Calculated properties

Al2 As1 In1 P2 (space group P3m1), [1-100]–[11-20] shear strain: +1.12% / SevenNet-l3i5 (machine-learned potential) / energy relative to the unstrained cell: 0.326 meV/atom / shear stress: 0.399 GPa
Mo2 Ru3 (space group P-3m1) / MACE-MPA-0 (machine-learned potential) / volume: 15 Å³ per atom
tetragonal BiOCl (space group P4/nmm), -1% uniaxial strain along [001] / r2SCAN+D4 / volume: 19 Å³ per atom [lab value: unstrained BiOCl (P4/nmm): volume = 18.49 Å³/atom (293 K, diffraction)]
Ge2Sb2S2Te3 (space group Cm), at 4 GPa / DFT-PBE / volume: 26 Å³ per atom